PET-OMat-S (machine-learned potential) predicts that ordered LaPd2SbAs0.5P0.5 in P-4m2 (1:1 superlattice) has a ΔE_f of -0.94 eV/atom. HSE06 gives SrZnPF in P4/nmm a ΔE_f of -2.02 eV/atom. r²SCAN+rVV10 predicts that Cr4Ga in I4/m has a reflectance R at λ = 589 nm of 61.72 %, a refractive index at 589 nm of 4.641, an imaginary part of the refractive index at 589 nm of 4.083, a refractive index at 193 nm of 1.452 and an imaginary part of the refractive index at 193 nm of 2.017. Experiment gives PbSe0.5S0.5 (alloy, Fm-3m) a band gap of 0.33 eV (300 K). HISS gives ordered PbSe0.5S0.5 in P4/nmm (2:2 superlattice) a calculated band gap of 0.89 eV. HSE06 predicts that Mg1 Pb1 Se1 Te1 in P63mc has a m_e* of 0.34 m0. Measurements on FePt3 (Pm-3m) find a formation enthalpy of -82.78 kJ/mol (high-temperature direct synthesis calorimetry). HSE06 gives isoferroplatinum (FePt3) (remark: not the ground state; doubtful: it includes the strain energy of another functional's geometry) a ΔE_f of -0.46 eV/atom. PBEsol predicts that Au2 Cr3 V3 in R32 (1:1 superlattice) has a length of lattice vector c of 8.186 Å. HSE06 predicts that AgCuCdSnSe2S2 in C2 (1 + 1 superlattice) has a 50th-percentile optical transition energy of 4.649 eV. PET-OMat-S (machine-learned potential) gives Rb2Pt3Se2S2 in Fmm2 (1 + 1 superlattice) a ΔE_f of -0.69 eV/atom. HSE06 predicts that B2 PdCu has a near-Fermi-level density of states (DOS, window half-width ≈ 0.4 eV) of 0.381 states/eV per atom. LAK predicts that CaMgZn2O2S2 in P3m1 (1 + 1 superlattice) (remark: doubtful: it includes the strain energy of another functional's geometry) has a ΔE_f of -1.94 eV/atom. HLE17 predicts that a 2D sheet of H1 I1 Se1 Zr1 (remark: doubtful) has an E_vac − E_CBM of 4.01 eV. r2SCAN predicts that a 2D sheet of Ga2 Mn2 Se5 (untwisted bilayer, Se over a subsurface Se site of the other layer) has a work function φ of 4.06 eV. When CaIrO3 (Cmcm) is measured, the saturation moment per atom is 0.008 μB (polycrystal, 5 K, SQUID magnetometry). PBEsol+SOC predicts that post-perovskite CaIrO3 has a total magnetic moment per atom of 0.01 μB/atom. LDA gives AgAuAl2 in P-1 (2 + 2 superlattice) a near-Fermi-level density of states (DOS, window half-width ≈ 0.4 eV) of 0.223 states/eV per atom. PBEsol gives Nb2Co3Ru in R-3m a calculated density of 9.914 g/cc, a mean nearest-neighbour (NN) spacing of 2.517 Å, a lattice parameter a of 4.740 Å, a length of lattice vector c of 11.97 Å and an average distance from Nb to its 16 nearest neighbors of 2.840 Å. MS-B86bl predicts that Y4GePTe2 in Cmmm has a near-Fermi-level density of states (DOS, window half-width ≈ 0.4 eV) of 0.262 states/eV per atom. HSE06 predicts that WC-type TaC has a near-Fermi-level density of states (DOS, window half-width ≈ 0.4 eV) of 0.608 states/eV per atom. LDA gives L12 Ni3Si a near-Fermi-level density of states (DOS, window half-width ≈ 0.4 eV) of 0.623 states/eV per atom. PBEsol+D3(BJ) predicts that chalcopyrite MgSiP2 in I-42d (remark: doubtful: it includes the strain energy of another functional's geometry) has a ΔE_f of -0.39 eV/atom. Experiment gives MgO (Fm-3m) an exciton binding of 0.08 eV (by optical reflectance) and a refractive index of 1.74 (at 589 nm). HSE06+BSE predicts that wurtzite MgO has an E_b (lowest direct exciton) of 0.669 eV, a lowest dipole-allowed exciton energy of 4.502 eV and a refractive index at λ = 589 nm from the Bethe–Salpeter equation of 1.774. PBEsol predicts that VMoNi4 in Pmmm (1 + 1 superlattice) has a θ_D^el of 492.5 K. v2-sregTM gives Fe1 V2 in I4/mmm a near-Fermi-level density of states (DOS, window half-width ≈ 0.4 eV) of 0.933 states/eV per atom, a spin polarisation in the vicinity of the Fermi level of 29.26 % and a highest spin moment of any atom of 0.785 μ_B. BEEF-vdW predicts that Cu1 Hf1 Sc2 in P4/mmm has a calculated band gap of 0.00 eV.